Task: estimate the PBE result for V2CP MAX phase [P63/mmc].
Answer: formation energy from the elements -0.7 eV/atom

Task: estimate the r²SCAN result for lacroixite (NaAl(PO4)F).
Answer: formation energy from the elements -2.9 eV/atom

Q: What does r2SCAN+U give for tetragonal Li2NiAuO4 [I4/mmm]?
A: The formation energy from the elements is -1.1 eV/atom.

Task: estimate the r²SCAN result for orthorhombic RbMn2AsPo [Cmcm].
Answer: formation energy from the elements -0.7 eV/atom

Task: estimate the HSE06 result for LiBaAgS2 [I-4m2].
Answer: formation energy from the elements -1.4 eV/atom

Task: estimate the r²SCAN result for tetragonal BaCaSn [P4/nmm].
Answer: formation energy from the elements -0.8 eV/atom

Q: What does r²SCAN give for Tl2Ni(PO4)(OH) [P21]?
A: The formation energy from the elements is -1.5 eV/atom.

Q: What does r²SCAN give for Pd3Sb [Pmma]?
A: The formation energy from the elements is -0.4 eV/atom.

Task: estimate the r2SCAN+rVV10 result for rhombohedral PbAl2GeO6 [R-3].
Answer: formation energy from the elements -2.5 eV/atom

Task: estimate the r²SCAN result for orthorhombic Ce2W9O27 [Cmmm].
Answer: formation energy from the elements -2.5 eV/atom

Q: What does PBE give for tetragonal NiBe5C [P4/mmm]?
A: The formation energy from the elements is -0.2 eV/atom.

Q: What does r²SCAN give for LiCoRhSb [P4/nmm]?
A: The formation energy from the elements is -0.3 eV/atom.

Task: estimate the PBE result for hexagonal K2NaSb [P6_3/mmc].
Answer: formation energy from the elements -0.4 eV/atom

Task: estimate the r2SCAN+rVV10 result for KBF2(OH)2 [C2/c].
Answer: formation energy from the elements -2.3 eV/atom

Task: estimate the r2SCAN+rVV10 result for cubic Ba2P [Fd-3m].
Answer: formation energy from the elements -1.0 eV/atom

Task: estimate the r²SCAN result for KNbO3 [Ima2].
Answer: formation energy from the elements -2.7 eV/atom
Experimentally, KNbO3 (orthorhombic perovskite, Amm2) has a formation enthalpy of -1336 kJ/mol (powder, 298 K, oxide melt solution calorimetry with thermochemical cycle).

Task: estimate the r²SCAN result for hexagonal SrBeSiO4 [P6_3].
Answer: formation energy from the elements -3.2 eV/atom

Q: What does PBE give for orthorhombic Sc3Co5Sb3 [Imm2]?
A: The formation energy from the elements is -0.5 eV/atom.

Task: estimate the r²SCAN result for monoclinic LiGaSi2O6 [Cc].
Answer: formation energy from the elements -2.7 eV/atom

Task: estimate the r2SCAN+rVV10 result for trigonal BaGeTeO6 [P312].
Answer: formation energy from the elements -2.0 eV/atom

Task: estimate the HSEsol result for Cs2RbPtAu [P3m1].
Answer: formation energy from the elements 0.0 eV/atom

Task: estimate the r²SCAN result for cubic LuPdSn [F-43m].
Answer: formation energy from the elements -0.9 eV/atom

Q: What does PBE give for monoclinic Sr2B2O5 [P2_1]?
A: The formation energy from the elements is -2.8 eV/atom.

Q: What does r²SCAN give for hexagonal NaCuNb2S4 [P6_3mc]?
A: The formation energy from the elements is -1.2 eV/atom.